Calculated properties

compound, symmetry, system, functional, result, lab value
LaPdBi, F-43m, temperature: 300, Boltzmann equation in PBEsol, "average lattice thermal conductivity at 300 K from the Boltzmann transport equation (PBEsol) 3.52 W/(m K); smallest principal value of the PBEsol BTE lattice thermal conductivity tensor at 300 K 3.52 W/(m K); κ_L,max/κ_L,min at 300 K from the PBEsol phonon BTE 1.00; PBEsol-BTE average phonon linewidth normalized by frequency at 300 K 1.10 %; ratio of off-diagonal to total phonon thermal conductivity at 300 K in a PBEsol BTE calculation 1.29 %", -
hexagonal Li3Sb, P63/mmc, carriers: electrons, "PBEsol, with HSE06's band energies", acoustic phonon contribution to electron resistivity (to the nearest 5%) 15 %; n-type density-of-states effective mass from HSE06 bands 0.45 m₀, -
Y₂W₂C₃, C2/m, -, "the Boltzmann equation for a metal (on r²SCAN's electron-phonon coupling, with PBEsol's spin-orbit correction)", "r2SCAN electron mean free path at 300 K, including any spin-orbit correction 13.8 nm; phonon-limited electrical resistivity at 300 K 23.81 μΩ·cm; 300 K resistivity of 8-nm-wide square nanowires from r2SCAN, corrected for spin-orbit interaction where applicable 50.0 μΩ·cm; Drude momentum relaxation time of electrons at 300 K in r2SCAN, with any spin-orbit coupling correction included 26.2 fs; resistivity anisotropy ρ_max/ρ_min (r2SCAN, with any spin-orbit correction) 1.99; minimum over directions of the phonon-limited resistivity ρ at 300 K (r2SCAN, with SOC correction if any) 18.79 μΩ·cm", -
Zn₂VN₃, Cmc2₁, no spin, DFT-HSE06, "calculated smallest direct band-gap energy E_g,dir 2.67 eV; crystallographic density D_x 5.38 g cm⁻³", "Zn2VN3 (alloy, P63mc): band gap 2.15 eV (film, optical transmittance edge)"
ordered Mg₀.₂₅Cd₀.₂₅Zn₀.₅Se, I-4, -, a fit to the RPA's screening (on r²SCAN's bands), range-separation parameter of the model dielectric function 1.19 Å⁻¹, -
hexagonal MnPtGa, P63/mmc, -, DFT-r2SCAN, G-modulus 49 GPa; Young modulus 132 GPa, -
GaTi₃N₂, P6₃/mmc, -, linear response in r²SCAN, λ 0.58, -
AgHgSeF, Pmma, -, "an optimally tuned hybrid (PBE-based, with a spin-orbit correction)", calculated lowest direct band gap minus fundamental band gap from the optimally tuned hybrid 0.00 eV, -
Pt₅Ag₇, P-3m1, -, r²SCAN+D4, net magnetization 0.00 μ_B/atom, -
La₈Ge₅Te, I-4, "wavelength: 633, thickness: 10", DFT-PBEsol, minimum plasma energy over polarizations 1.77 eV; middle principal plasma frequency normalised by the highest 0.91; reflectivity at 633 nm 47 %; quasi-static Q_LSPR (−ε_1/ε_2) at 633 nm 0.00; L* colour parameter 75; color coordinate a* -1, -
Rb₂BaCr₂O₈, R-3m, -, "r²SCAN+U with independent particles and r²SCAN+U's gap, at 589 nm", birefringence at 589 nm (if below the direct band gap) 0.022; refractive index n at 589 nm (below the direct band gap) 2.14, -
NbICl₃, Immm, -, AMSET (on r²SCAN's bands), electron mobility (μ_e) in the PD 2.1 cm2/V·s; hole drift mobility in the photodiode 0.3 cm2/V·s, -